DFT results

[WC] Sn2SrGe2 (space group P-3m1) (remark: without LO-TO splitting): highest Γ-point phonon frequency = 168 cm⁻¹
[PET-OMat-S (machine-learned potential)] GaNb2PbSb2 (space group P-4m2) (remark: without LO-TO splitting): highest Γ-point phonon frequency = 206 cm⁻¹
[PET-OMAD-S (machine-learned potential)] Cd4SSe2Te (space group P-4m2), at 6 gigapascals (remark: without LO-TO splitting): highest Γ-point phonon frequency = 302 cm⁻¹
[LDA] PbTiF6 (space group Fm-3m) (remark: without LO-TO splitting): highest Γ-point phonon frequency = 646 cm⁻¹
[SevenNet-0 (machine-learned potential)] Mg2ZrCu4Ge (space group P4/mmm) (remark: without LO-TO splitting): highest Γ-point phonon frequency = 293 cm⁻¹
[PBEsol] V2SnBaO8 (space group P-3m1) (remark: without LO-TO splitting): highest Γ-point phonon frequency = 971 cm⁻¹
[PBEsol] FeLu3Sb (space group Pm-3m) (remark: without LO-TO splitting): highest Γ-point phonon frequency = 185 cm⁻¹
[PET-MAD-S 1.6 (machine-learned potential)] K2InCl5 (space group C2), on the lattice of K2InBr5 (remark: without LO-TO splitting): highest Γ-point phonon frequency = 286 cm⁻¹
[rVV10] SnS2 (space group R-3m) (remark: without LO-TO splitting): highest Γ-point phonon frequency = 330 cm⁻¹ [experiment: SnS2 (P-3m1): highest zone-centre phonon = 339 cm⁻¹ (single crystal, room-temperature far-infrared reflectivity)]
[LDA] SnZnSeO6 (space group P312), lattice fixed to that of CdSnSeO6 (remark: without LO-TO splitting): highest Γ-point phonon frequency = 617 cm⁻¹
[HSE06] Al6Si5 (space group R-3c), ε_biax = -0.8% in the (0001) plane (remark: without LO-TO splitting): highest Γ-point phonon frequency = 447 cm⁻¹
[PBEsol] NiRu2Y3 (space group P4/mmm), (110) in-plane biaxial strain of +2%, no out-of-plane cell relaxation (remark: without LO-TO splitting): highest Γ-point phonon frequency = 211 cm⁻¹
[PBEsol] TlScGeBr6 (space group P312) (remark: without LO-TO splitting): highest Γ-point phonon frequency = 242 cm⁻¹
[r2SCAN] Ga2AlZn3Y6 (space group Immm) (remark: without LO-TO splitting): highest Γ-point phonon frequency = 257 cm⁻¹
[r2SCAN] RhNaF6 (space group R-3) (remark: without LO-TO splitting): highest Γ-point phonon frequency = 647 cm⁻¹
[PBEsol] NbMnRuIr (space group F-43m), +1% biaxial strain in the (111) plane, other dimensions held (remark: without LO-TO splitting): highest Γ-point phonon frequency = 225 cm⁻¹